Q: What does LDA give for an atomically thin sheet of ZrCl (zirconium monochloride) (strained +0.8% along both in-plane axes) (remark: doubtful)?
A: The DOS within ~0.2 eV of EF is 0.232 states/eV per atom.

Task: estimate the WC result for tetragonal Zr2BaSrO6 [I-42m, no. 121].
Answer: E_form -3.52 eV atom⁻¹

Task: estimate the PBEsol result for cubic NbTa [Pm-3m, no. 221].
Answer: DOS within ~0.2 eV of EF 1.497 states/eV per atom and mean Fermi velocity ⟨vF⟩ 5.279 10⁵ m/s

Q: What does HSE06@PBE give for tetragonal WO3 (tungsten trioxide) [P4/nmm, no. 129] (+0.8% (001) biaxial strain)?
A: The calculated min. direct gap is 2.212 eV.
Experiment gives unstrained WO3 (P21/c) a smallest direct gap of 3.5 eV (direct optical gap, photoelectrochemical).

Task: estimate the PBE+D3(BJ) result for orthorhombic SnCs2Br3I3 [Fmm2, no. 42] (+2.25% (001) biaxial strain).
Answer: calculated Eg 0.59 eV
Measurements on unstrained SnCs2Br3I3 (cubic, Fm-3m) find a band gap of 1.43 eV.

Task: estimate the PET-MAD-S 1.6 (machine-learned potential) result for monoclinic HgAgAsS3 [Cc, no. 9].
Answer: average volume per atom 22.8 Å^3/atom
When it is measured, the volume is 21.86 Å³/atom (diffraction).

Q: What does PBE+U give for PrBi2O4Br [P4/mmm] (on the lattice of PrBi2O4I)?
A: The largest local magnetic moment (spin contribution) is 1.907 Bohr magnetons.

Task: estimate the HSE06 result for trigonal GaInPAs [P3m1, no. 156] (-2.4% (0001) biaxial strain).
Answer: calculated Eg 0.74 eV

Q: What does r2SCAN give for Ti3Pt3Ge2Si [C222]?
A: The direction-averaged hole mass mh (harmonic mean) is 0.636 mₑ.

Task: estimate the PET-OMat-S (machine-learned potential) result for tetragonal RuFeCr2N [P4/mmm, no. 123] (-1% (110) biaxial strain).
Answer: strain energy Es 3.064 meV per atom and mean biaxial stress (tension positive) -4.675 GPa

Task: estimate the PBE+D3 result for rhombohedral SnPbCl6 [R3, no. 146].
Answer: softest optical mode frequency at q = 0 (negative if unstable) 36.40 cm^-1

Q: What does PBEsol give for sillimanite (Al2SiO5) [Pnma] (+1% uniaxial strain along [001])?
A: The longest Si–neighbour distance in the first coordination sphere is 1.656 Å and the average lateral strain is -0.260 %.

Task: estimate the GFN1-xTB (tight binding) result for rhombohedral PbSnSi6 [R3m, no. 160] (-1% (0001) biaxial strain).
Answer: strain energy Es 1.911 meV per atom and mean biaxial stress (tension positive) -1.277 GPa

Task: estimate the EAM (force field) result for CoNiCu [Imm2] (+2.4% shear strain between [010] and [100]).
Answer: strain energy Es 2.153 meV per atom and shearing stress (τ) 2.548 GPa

Q: What does PBEsol give for cubic zinc sulfide (+0.75% [111] uniaxial strain)?
A: The strain energy Es is 0.345 meV per atom and the uniaxial stress σ (positive in tension) is 0.907 GPa.

Q: What does PBEsol give for cubic PbSr3O [Pm-3m, no. 221] (cell parameters taken from Ba3PbO)?
A: The mean NN distance is 2.951 Å and the mean distance between the strontium site and the 2 closest atoms is 2.725 Å.

Task: estimate the PBE+U result for Cu3VI6O18 [P-1].
Answer: magnetic moment 0.07 μB per atom

Task: estimate the PBEsol result for monoclinic ZnCd3S4 [Pm, no. 6] (-1% (001) biaxial strain).
Answer: direction-averaged hole mass mh (harmonic mean) 0.316 mₑ, strain energy Es 1.877 meV per atom and mean biaxial stress (tension positive) -1.106 GPa

Task: estimate the SevenNet-l3i5+D3(BJ) (machine-learned potential) result for GaAl6N7 [R3m] (+0.5% biaxial strain in the (0001) plane).
Answer: strain energy Es 0.795 meV per atom and mean biaxial stress (tension positive) 2.382 GPa

Q: What does rSCAN give for TiTa [Cmmm] (+1% biaxial strain in the (001) plane)?
A: The DOS within ~0.2 eV of EF is 1.725 states/eV per atom, the mean Fermi velocity ⟨vF⟩ is 3.578 10⁵ m/s, the strain energy Es is 2.232 meV per atom and the mean biaxial stress (tension positive) is 1.893 GPa.

Task: estimate the HSE03 result for ScInN2 [R-3m] (-0.75% uniaxial strain along [0001]).
Answer: calculated Eg 2.96 eV

Task: estimate the CHGNet 0.3.0 (machine-learned potential) result for tetragonal IrTiO4 [I-4m2, no. 119] (+2% [110] uniaxial strain).
Answer: strain energy Es 1.165 meV per atom and uniaxial stress σ (positive in tension) 1.496 GPa

Task: estimate the LDA result for orthorhombic GeSiCSn [Pmm2, no. 25].
Answer: DOS within ~0.2 eV of EF 0.297 states/eV per atom and mean Fermi velocity ⟨vF⟩ 7.823 10⁵ m/s

Q: What does PBE give for tetragonal Al2YLaO6 [P4/mmm, no. 123] (+3% (001) biaxial strain)?
A: The εzz (z normal to the (001) plane) is -1.902 %.